Formula  Space group  System  lab value  Theory  Remark  Result
TaNbP$_{2}$  Imm2, orthorhombic  -1% biaxial strain in the (010) plane  -  r2SCAN  -  computed band gap 0.00 eV
Sr2HfTiO6  Pmm2  -  -  SCAN  doubtful: it includes the strain energy of another functional's geometry  formation energy -3.63 eV/atom
InAlSb$_{2}$  R3m, rhombohedral  -  -  r2SCAN  -  longitudinal speed of sound in a polycrystal 4.136 km/s; transverse speed of sound in a polycrystal 2.336 km/s; elastic Debye temperature 243.0 K
Cs$_{2}$SnI$_{6}$ (cesium hexaiodostannate)  Fm-3m, cubic  -1% biaxial strain in the (001) plane  -  HSE06+D3(BJ)  -  computed smallest direct gap 0.644 eV
KScTi2O6  Amm2  on the lattice of KScZr2O6  -  r2SCAN  -  computed band gap 2.74 eV
hexagonal dinickel silicide  -  -  volume = 10.22 Å³/atom (diffraction)  PBEsol  -  volume 10.6 Å³/atom
AlB2-type lutetium diboride  P6/mmm, hexagonal  -0.5% biaxial strain in the (0001) plane  -  PET-MAD-S 1.6 (machine-learned potential)  -  energy relative to the unstrained cell 0.587 meV/atom; mean in-plane stress, positive in tension -1.730 GPa
Y$_{3}$AlN$_{4}$  R-3m, rhombohedral  -  -  r2SCAN  -  computed band gap 0.78 eV
ZrTaSiGe  Pmmm, orthorhombic  at 8 GPa  -  PET-MAD-S 1.6 (machine-learned potential)  -  volume 16.5 Å³/atom
Ga3ScO6  R-3  R-3 order with 29% unlike pairs  -  MACE-MPA-0+D3(BJ) (machine-learned potential)  -  volume 10.3 Å³/atom
SbNbO$_{4}$  Cmmm, orthorhombic  -  -  LDA  -  electron effective mass 0.21 m_e
ZrTiSi$_{2}$  Pmn2$_{1}$, orthorhombic  +0.5% biaxial strain in the (001) plane  -  PBE  -  density of states within about 0.2 eV of the Fermi level 0.301 states/eV per atom; energy relative to the unstrained cell 0.693 meV/atom; mean in-plane stress, positive in tension 1.506 GPa
MgPtO$_{2}$  R-3m, rhombohedral  -  -  PET-OMat-S (machine-learned potential)  -  volume 11.2 Å³/atom
GeSi$_{5}$  C2/m, monoclinic  -  -  r2SCAN0  -  computed smallest direct gap 1.797 eV
BaSc2ZrO6  P4/mmm  on the lattice of BaAl2ZrO6  -  rSCAN  -  hole mass (harmonic mean over directions) 0.881 m_e
NbTa$_{5}$C$_{6}$  P-3m1, trigonal  -  -  PET-OMAD-S (machine-learned potential)  -  bulk modulus 301 GPa
WMo$_{3}$N$_{4}$  P2/m, monoclinic  -  -  PET-OMAD-S (machine-learned potential)  -  lowest optical phonon at the zone centre (negative if imaginary) -158.9 cm⁻¹
wurtzite magnesium telluride  P6$_{3}$mc, hexagonal  -  band gap = 3.49 eV (β, wurtzite, direct)  GW (G0W0@PBE)  -  computed smallest direct gap 3.708 eV
Hf$_{2}$ZrS$_{6}$  C2/m, monoclinic  -1.5% biaxial strain in the (001) plane  -  PBE0@PBE  -  computed band gap 2.21 eV
GeSi$_{3}$O$_{8}$  C2/m, monoclinic  -  -  PBE  -  mean distance from the Ge site to its 6 nearest neighbours 1.891 Å
Ba2SnTiO6  Fm-3m  at 5 GPa  -  rigid-ion Morse (force field)  -  volume 13.0 Å³/atom
Pd2MnNiO4  C2/m  -  -  PET-OMat-S (machine-learned potential)  -  bulk modulus 145 GPa
LuZrPtAu$_{3}$  Cm, monoclinic  at 4 GPa  -  PBE  -  longest distance from Pt to its first shell of neighbours 3.031 Å; change in volume -2.795 %
beta-cuprous bromide  P6$_{3}$mc, hexagonal  -  volume = 23.77 Å³/atom (diffraction)  PBE+D3(BJ)  -  volume 22.5 Å³/atom